Calculated properties

demicheleite-(Cl) (bismuth thiochloride) in Pnma, [010] axis strained uniaxially by -3%; CHGNet 0.3.0+D3(BJ) (machine-learned potential) (remark: doubtful: it relaxed to a cell whose proportions differ from the given one's by over 8%); volume: 23.4 Å³ per atom [lab value: unstrained BiSCl (Pnma): volume 25.79 Å³/atom (diffraction)]
BaCaSb4O12 in P-31m, +0.8% biaxial strain in the (0001) plane; MACE-MPA-0+D3(BJ) (machine-learned potential); volume: 14.9 Å³ per atom
LaNi₂Ge₂ in I4/mmm; DFT (LDA); volume: 16.6 Å³ per atom
ordered Sn₀.₅Ge₀.₅ in P6₃mc; PW91; volume: 29.7 Å³ per atom
gadolinium orthogallate in R3̄c; DFT-PBE; volume: 11.6 Å³ per atom
ScCoSi in Pnma, [100] axis strained uniaxially by -2.25%; DFT-PBEsol; volume: 14.0 Å³ per atom
YFe₂B₂ in I4/mmm, (100)-plane biaxial strain: -1.5%; DFT-PBE; volume: 12.0 Å³ per atom
trimolybdenum phosphide in I4̄2m; DFT-PBEsol; volume: 14.2 Å³ per atom [lab value: volume 14.46 Å³/atom (173 K, diffraction)]